Simulation summary

Compound  Symmetry  Case  Functional  Remark  Result  experiment
MgSn₂WO₆  R3, rhombohedral  -  DFT-PBEsol  -  ρ_calc 7.022 g/cm³; nearest-neighbor distance averaged over all atoms 2.016 angstrom; lattice constant a 5.641 angstrom; mean first-shell distance at the Sn site 2.460 angstrom  -
RhPd  P6̄m2, hexagonal  -  PBEsol+SOC  -  N(E) within ~0.2 eV of E_F 2.043 states/eV per atom  -
Ga₂AlP₂As  Cm, monoclinic  under uniaxial strain of +1.6% in the [100] direction  DFT (r2SCAN)  -  atomic volume 21 Å³/atom  -
Ga₂Al₂BAs₅  R3m, rhombohedral  biaxially strained by +0.5% in the (101̄0) plane  GFN1-xTB (tight binding)  -  E_strained − E_unstrained 0.410 meV per atom; direction-averaged in-plane stress σ_ip (positive for tension) 0.625 GPa  -
LaYV₂O₈  I4̄m2, tetragonal  -  DFT (r2SCAN)  -  atomic volume 14 Å³/atom  -
SrCaPt₃Cu  R3m, rhombohedral  -  hybrid DFT (HSE06)  -  atomic volume 19 Å³/atom  -
AgTlSiSe4  I-4  -  hybrid DFT (HSE06)  -  calculated E_gap 1.6 eV  -
TaMoSi  Ima2  -  PET-MAD-S 1.6 (machine-learned potential)  -  bulk modulus K 195 GPa  -
SnSi₅  Imm2, orthorhombic  under uniaxial strain of -4.5% in the [001] direction  PET-OMAD-S (machine-learned potential)  -  atomic volume 22 Å³/atom  -
LaYIn₂S₆  Pmn2₁, orthorhombic  -  DFT (r2SCAN)  -  electron effective mass m* 0.82 m_e  -
MgCd₄Hg₃Te₈  P3m1, trigonal  -  DFT-PBEsol  without LO-TO splitting  top zone-centre optical mode 252 cm-1  -
CaMgS₂  Cmcm, orthorhombic  -  DFT (r2SCAN)  -  electron effective mass m* 0.57 m_e  -
La₂RhGe  Amm2, orthorhombic  -  rMS-RPBEl  -  atomic volume 25 Å³/atom  -
InAl₃P₂SbAs  Cm, monoclinic  -  DFT-PBEsol  doubtful  ε_∞ (isotropic average) 10.74; static refractive index n(0) averaged over directions 3.278  -
hexagonal tripotassium antimonide  -  -  DFT (r2SCAN)  -  calculated E_gap 0.8 eV  band gap 1.1 eV (hexagonal, n-type photocathode)
Sn₃GeSi₆  R3m, rhombohedral  -  DFT-PBEsol  -  wavenumber of the lowest-lying optical phonon at the Brillouin zone centre (negative if imaginary) 39.83 cm-1  -
Sn₆STe₅  P3̄m1, trigonal  biaxially strained by -1.5% in the (101̄0) plane  B3LYP  doubtful: the cells may differ in a second way, such as a distortion that only some of them made, so their differences needn't come from the stated change  calculated minimum vertical band gap 0.824 eV; E_strained − E_unstrained 1.658 meV per atom; direction-averaged in-plane stress σ_ip (positive for tension) -1.026 GPa  -
Ba2RhTaO6  Fm-3m  -  hybrid DFT (HSE06)  -  E_f -2.6 eV atom⁻¹  -
CaYbCo₄Ge₄  Cmmm, orthorhombic  -  hybrid DFT (HSE06)  -  calculated E_gap 0.0 eV  -
geikielite (magnesium titanium trioxide)  -  under uniaxial strain of -1.2% in the [11̄00] direction  DFT-PBEsol  -  atomic volume 10 Å³/atom  unstrained MgTiO3 (R-3): volume 10.25 Å³/atom (diffraction)
Ag2ScSn  P4/mmm  -  PET-OMat-S (machine-learned potential)  -  c44 34.98 GPa; isotropic Poisson ratio (VRH) 0.343; longitudinal acoustic velocity (polycrystalline average) 3.744 km/s; S-wave velocity of the polycrystalline material 1.829 km/s; Debye temperature derived from elastic moduli 224.2 K  -
In₂AlP₃  P3m1, trigonal  -  DFT (r2SCAN)  -  ρ_calc 4.043 g/cm³; nearest-neighbor distance averaged over all atoms 2.457 angstrom; lattice constant a 4.072 angstrom; c-axis length 9.997 angstrom; average P-site bond length (4 nearest neighbors) 2.497 angstrom  -
Y6CN2O3  C2/m  -  BLYP  -  E_f -2.5 eV atom⁻¹  -
In₂GaAlAs₄  R3m, rhombohedral  -  r2SCAN+D3(BJ)-ATM  -  calculated E_gap 0.4 eV  -